First-principles data

[r2SCAN] Pd2Co13 (space group P-1, no. 2): formation energy = 0.04 eV/atom
[r2SCAN] Cr2MnFeAl2 (space group P4mm): formation energy = -0.08 eV/atom
[HSE06] HgWO4 (mercury(II) tungstate) (space group C2/c, no. 15): calculated bandgap energy = 3.90 eV
[r2SCAN] Sr2Bi2O2S3 (space group C2/m): total magnetic moment per atom = 0.00 μB per atom
[r2SCAN] TaBa2N3 (space group C2/c, no. 15): formation energy = -1.32 eV/atom
[r2SCAN+rVV10] Cu2Ga2TeS3 (space group C2): relative area of the most exposed facet family in the Wulff construction = 26 %
[r2SCAN] PbAgCa (space group P-6m2, no. 187): total magnetic moment per atom = 0.00 μB per atom
[r2SCAN] B2 AgSc: formation energy = -0.27 eV/atom [observed: formation enthalpy -52.5 kJ/mol]
[r2SCAN+U] Y16Mo15O48As(121) slab (space group P-1, no. 2): specific surface energy = 1.51 J m⁻²
[r2SCAN] anosovite-type tantalum(V) nitride: ε(0) = 42.5
[r2SCAN] SnCaSr (space group Pnma, no. 62): formation energy = -0.81 eV/atom
[r2SCAN] Mo3TaB2C2 (space group Amm2, no. 38): theoretical density = 10.15 g/cm³, energy above the lowest-energy combination of other phases = 34 meV/atom, cohesive energy = 7.02 eV/atom, density of states at the Fermi level = 0.25 per eV per atom
[r2SCAN] pyrite copper disulfide: bulk modulus B = 87 GPa [observed: bulk modulus 99 GPa (powder, synchrotron X-ray diffraction in a diamond anvil cell to 29.6 GPa)]
[r2SCAN] ZnGaAlO4 (space group Imma): calculated minimum direct energy gap = 3.98 eV
[band alignment in G0W0 (on r2SCAN's bands)] TiScTlO4(001) slab (space group P4/nmm, no. 129) (remark: the crystal distorts in a learned potential): ionisation potential of the most stable crystal face from one-shot GW = 5.16 eV, EA (G0W0) = 1.96 eV
[r2SCAN] GdTaO4 (gadolinium tantalate) (space group P2/c, no. 13), (010)-oriented surface: ionisation energy = 7.64 eV
[r2SCAN0] Hf7PdBaO16 (space group P1, no. 1) (remark: the magnetic order is undecided): largest site-resolved magnetic moment = 1.36 Bohr magnetons, J_s = 0.07 T, energy of the lowest non-ferromagnetic order relative to the ferromagnetic state = 0.0 meV per magnetic atom
[r2SCAN] GeSi3 (space group P-4m2, no. 115), interstitial C: C binding energy (one added atom) = -3.28 eV, volume occupied by a single inserted C atom = 8.8 Å3, change in total magnetization of the cell upon insertion of one C atom = 0.00 Bohr magnetons
[r2SCAN] β-Ta (space group P42/mnm), (100) surface: work function φ = 3.92 eV [observed: Ta (Im-3m): work function 4.1 eV (single crystal, (100) face, recommended from several methods)]
[HSE06 with spin-orbit coupling] Ta8Mg15PbN24 (space group P1, no. 1): HSE06 band gap including spin-orbit coupling = 2.55 eV, HSE06 spin-splitting energy ΔE at the VBM = 2 meV, HSE06 k-linear spin-splitting coefficient at the VBM = 0.05 eV Å, Rashba-like share of the spin pattern at the top of the valence band (HSE06 hybrid functional) = 0.00 %, HSE06 spin splitting at the conduction band minimum = 94 meV, HSE06 k-linear spin-splitting coefficient at the CBM = 0.49 eV Å
[r2SCAN] BeCu2GeTe4(102) slab (space group I-4, no. 82) (remark: from the mean of two faces 0.5 eV apart): ionisation energy I at the semilocal level = 4.99 eV, semilocal EA = 4.71 eV
[r2SCAN] Hf3Pd12Hg (space group P4/mmm): total magnetic moment per atom = 0.00 μB per atom
[r2SCAN] InAc2Te (space group Fm-3m, no. 225): theoretical density = 8.25 g/cm³, energy above the lowest-energy combination of other phases = 330 meV/atom, cohesive energy = 3.81 eV/atom, density of states at the Fermi level = 1.22 per eV per atom
[r2SCAN] Au3Ag5S4 (space group P1, no. 1): average volume per atom = 22.6 Å3/atom